First-principles data

Ta2Se [P4/nmm, no. 129], (001) plane strained biaxially by +3%, remaining dimensions unchanged by rVV10 -> wavenumber of the lowest-lying optical phonon at the Brillouin zone centre (negative if imaginary) 40.90 cm⁻¹
BeZnTe2 [R3m], -1.2% biaxial strain in the (0001) plane by DFT-r2SCAN -> cell length a 4.116 Å, length of lattice vector c 20.58 Å, theoretical density 5.439 g cm⁻³, mean nearest-neighbour distance 2.493 Å, min. Te–1NN distance 2.444 Å, longest Te bond length in the first coordination shell 2.628 Å
zinc blende boron phosphide, +4.5% shear deformation between [110] and [001] by AM05 -> theoretical VBM–CBM gap 0.86 eV; vs experimental value: unstrained BP (F-43m): band gap 2.1 eV
PbSi4C [Imm2, no. 44], ε = -3.6% along [010], all other strain components zero by optB88-vdW (remark: doubtful) -> strain energy E_s 13.18 meV per atom
GaAl3N2P2 [P3m1] by DFT-PBEsol -> bulk elastic modulus 114 GPa
SnTiF6 [Fm-3m, no. 225] by TASK -> m_h* (harmonic average over directions) 0.628 m_e
BAl4As4Sb [I-4m2] by DFT (LDA) -> V/N 21.5 A^3/atom
lithium hexafluorotitanate [P-31m, no. 162] by vdW-DF2 -> single-crystal elastic constant C13 42.53 GPa, single-crystal elastic constant C33 133.0 GPa, single-crystal elastic constant C44 44.20 GPa, ν (Hill average) 0.240, longitudinal acoustic velocity (polycrystalline average) 6.247 km/s, S-wave velocity of the polycrystalline material 3.652 km/s
ordered TaAs0.5P0.5 [Pmc2_1, no. 26] by DFT-HSE06 -> V/N 16.8 A^3/atom
SnPb6S3Te4 [Cm, no. 8] by PET-MAD-S 1.6 (machine-learned potential) (remark: without LO-TO splitting) -> ω_max(Γ) 217 cm⁻¹
LaTiCu2Ga [I-4m2, no. 119] by optB86b-vdW -> electronic density of states near the Fermi level (within about 0.2 eV) 0.870 states/eV per atom
Pb4SSe2Te [P4/mmm], +1% biaxial strain in the (001) plane by ωB97X -> theoretical direct gap E_g,dir 4.328 eV
B2 TiRu [Pm-3m] by MACE-MPA-0 (machine-learned potential) -> V/N 14.6 A^3/atom; vs experimental value: volume 14.42 Å³/atom (diffraction)
AuAlSe2 [P4_2/m, no. 84] by r2SCAN+D3(BJ) -> m_h* (harmonic average over directions) 0.719 m_e
RbCrS2 [R3m] by DFT-PBEsol -> wavenumber of the lowest-lying optical phonon at the Brillouin zone centre (negative if imaginary) 87.25 cm⁻¹
SrTiP2O8 [P-3, no. 147] by DFT-HSE06 -> single-crystal elastic constant C33 76.85 GPa, single-crystal elastic constant C44 19.79 GPa, ν (Hill average) 0.295, longitudinal acoustic velocity (polycrystalline average) 4.639 km/s, S-wave velocity of the polycrystalline material 2.500 km/s, Debye temperature (elastic) 354.4 K
NbVRu [I4mm, no. 107] by mBEEF -> formation enthalpy -0.28 eV per atom
InGaBAlP4 [Pm, no. 6] by r2SCAN+D3(BJ) (remark: doubtful: it includes the strain energy of another functional's geometry) -> energy relative to the composition-weighted average of InGa2AlP4 and InB2AlP4 in their Pm forms 17.98 meV per atom
Ba2GaTaO6 [Fm-3m, no. 225] by DFT-r2SCAN -> formation enthalpy -3.05 eV per atom
Li2PdH4 [I4/mmm, no. 139] by SevenNet-l3i5 (machine-learned potential) -> formation enthalpy -0.30 eV per atom
Sn3Ge3Se2Te4 [Cm, no. 8], pressure: 1.5 GPa by DFT-HSE06 -> theoretical direct gap E_g,dir 0.504 eV
Fr2CsBiH2F4 [I4/mmm, no. 139] by DFT-PBEsol -> formation enthalpy -1.68 eV per atom
ZrS2Br2 [C2/m], -1% biaxial strain in the (001) plane by r2SCAN+D3(BJ) -> V/N 26.0 A^3/atom
K3Au3P2 [R-3m] by DFT-HSE06 -> theoretical VBM–CBM gap 1.72 eV
RuPtAl2 [P4/mmm, no. 123] by optB88-vdW -> electronic density of states near the Fermi level (within about 0.2 eV) 0.193 states/eV per atom, average electron speed at the Fermi level 6.848 10⁵ m/s, Voigt–Reuss–Hill shear modulus 104.1 GPa, Hill Young's modulus E_H 266.5 GPa, single-crystal elastic constant C11 338.5 GPa, single-crystal elastic constant C12 133.7 GPa
delta-AuSn [P63/mmc], -1.2% biaxial strain in the (0001) plane by DFT-r2SCAN -> V/N 22.6 A^3/atom; vs experimental value: unstrained AuSn (P63/mmc): volume 22.35 Å³/atom (diffraction)
Ga2STe2 [I4_1md, no. 109] by DD-PBE0 -> theoretical VBM–CBM gap 1.85 eV
PtGe2 [Pnnm], +3.6% uniaxial strain along [001] by BEEF-vdW -> electronic density of states near the Fermi level (within about 0.2 eV) 0.470 states/eV per atom, strain energy E_s 2.452 meV per atom, longitudinal stress in uniaxial tension (+) or compression (−) 0.996 GPa
MoPt2 [Immm, no. 71], under biaxial strain of -0.8% in the (100) plane by r2SCAN+SOC -> electronic density of states near the Fermi level (within about 0.2 eV) 0.602 states/eV per atom, average electron speed at the Fermi level 5.102 10⁵ m/s, strain energy E_s 3.408 meV per atom, mean in-plane normal stress in the tension-positive convention -4.597 GPa
In2Au3As5 [R3m, no. 160], with the lattice vectors of In2Au3Sb5 by DFT-r2SCAN -> wavenumber of the lowest-lying optical phonon at the Brillouin zone centre (negative if imaginary) 15.19 cm⁻¹
BaRh2Sb2 [I4/mmm] by DFT-HSE06 -> wavenumber of the lowest-lying optical phonon at the Brillouin zone centre (negative if imaginary) 80.08 cm⁻¹
TiNb5 [Cmmm, no. 65] by DFT-HSE06 -> theoretical VBM–CBM gap 0.00 eV